According to DFT (LDA), MoTaSe₄ (space group P6̄m2) (+3% strain applied along the [112̄0] axis) has a theoretical electronic band gap of 0.00 eV.
According to PBE+D2, ScIn3N4 (space group Pm-3m) (-1.5% biaxial strain in the (001) plane) has a theoretical electronic band gap of 0.25 eV.
According to r²SCAN+rVV10, Sn4S3Te (space group R-3m) has a theoretical electronic band gap of 0.00 eV.
According to DFT-PBEsol, an atomically thin sheet of ordered In₀.₅Ga₀.₅S (+1.5% in-plane uniaxial strain perpendicular to the shortest lattice vector) has a theoretical electronic band gap of 1.82 eV.
At the HSE06@PBE level, WGePbO6 (space group P2) shows a theoretical electronic band gap of 4.87 eV.
At the DFT (LDA) level, Zr5C2N3 (space group R-3m) (-1.2% biaxial strain in the (0001) plane) shows a theoretical electronic band gap of 0.00 eV.
According to DFT (LDA), AlIn₄AsSb₄ (space group R3̄m) has a theoretical electronic band gap of 0.00 eV.
According to GW (G0W0 from PBE), Ti₂N₂ClBr (space group Pmm2) has a theoretical electronic band gap of 1.48 eV.
At the DFT-HSE06 level, ThCN (space group C2/m) shows a theoretical electronic band gap of 2.42 eV.
According to DFT-r2SCAN, Zr₂SrBaO₆ (space group Amm2) ((001) biaxial strain, ε = +4.5%) has a theoretical electronic band gap of 3.24 eV.
At the DFT-HSE06 level, CdZnO2 (space group P3m1) shows a theoretical electronic band gap of 0.87 eV.
At the DFT (LDA) level, GeBi2Sb2Se7 (space group P3m1) (remark: doubtful: the gap is so narrow that the bands may be crossed or inverted) shows a theoretical electronic band gap of 0.06 eV.
According to DFT-PBE, Al₂GaSb₃ (space group I4̄m2) (-0.5% strain applied along the [001] axis) has a theoretical electronic band gap of 0.73 eV.
According to HSEsol, LaScO3 (space group P-3m1) has a theoretical electronic band gap of 4.57 eV. In the lab, LaScO3 (Pnma) shows a band gap of 6.0 eV (onset of optical conductivity).
According to GW (G0W0 from PBE), B₂PN (space group P4̄m2) ((001) biaxial strain, ε = -1.6%) has a theoretical electronic band gap of 1.24 eV.
According to WC, 3C-silicon carbide (space group F4̄3m) has a theoretical electronic band gap of 1.31 eV. In experiments on SiC (F-43m), the band gap is 2.4 eV (3C, indirect, low temperature).
At the GW (G0W0 from PBE) level, MgKCsSe₂ (space group P4̄m2) shows a theoretical electronic band gap of 2.78 eV.
According to DFT-HSE06, V3S4Se2 (space group P-3m1) has a theoretical electronic band gap of 0.00 eV.
At the vdW-DF-C09 level, ScAlBN3 (space group P3m1) (on the lattice of GaAlBN3) shows a theoretical electronic band gap of 2.71 eV.
At the DFT-PBE level, WMnSb₂ (space group P3̄m1) (pressurized to 6 GPa) shows a theoretical electronic band gap of 0.00 eV.
According to WC, MgHgSeTe (space group Pmm2) has a theoretical electronic band gap of 0.28 eV.
At the GW (G0W0 from LDA) level, titanium orthosilicate (TiSiO₄) (space group F4̄3m) (pressurized to 1.5 GPa) shows a theoretical electronic band gap of 7.30 eV.
According to DFT-r2SCAN, ZrHfSr₂O₆ (space group Pmm2) (pressurized to 3 GPa) (remark: doubtful: this method may have relaxed the cell to another structure than the given one) has a theoretical electronic band gap of 4.08 eV.
According to HSE06@PBE, GaInY₂S₆ (space group P6̄m2) has a theoretical electronic band gap of 1.23 eV.
At the PBE+D3(BJ) level, MgZnO2 (space group R-3m) shows a theoretical electronic band gap of 2.62 eV. In experiments on Mg0.5Zn0.5O (alloy), the band gap is 4.5 eV (film, metastable solid solution).
According to BLYP, RhPtCoFe (space group Pmmm) has a theoretical electronic band gap of 0.00 eV.
At the DFT (LDA) level, SnMg₂SiN₄ (space group I4̄) shows a theoretical electronic band gap of 2.28 eV.
At the DFT-PBE level, Al₂CuRu (space group Amm2) ((001) biaxial strain, ε = -2%) shows a theoretical electronic band gap of 0.00 eV.
At the DFT-PBEsol level, Li2AgBi (space group Fm-3m) (on the lattice of Li2AgSn) shows a theoretical electronic band gap of 0.00 eV.
At the HSE06@PBE level, magnesium niobate (MgNb₂O₆) (space group P4̄2₁m) shows a theoretical electronic band gap of 4.43 eV. In experiments on MgNb2O6 (Pbcn), the optical gap is 4.2 eV (single crystal, 15 K, optical absorption edge).
According to r²SCAN+D3(BJ), W₂NbTaS₈ (space group P1) (-3% biaxial strain in (100), no Poisson relaxation) has a theoretical electronic band gap of 0.00 eV.
At the GW (G0W0 from PBE) level, BC₂N (space group P222₁) (+2% strain applied along the [001] axis) shows a theoretical electronic band gap of 3.67 eV. When unstrained BC2N (phase not stated) is measured, the band gap is 2.0 eV.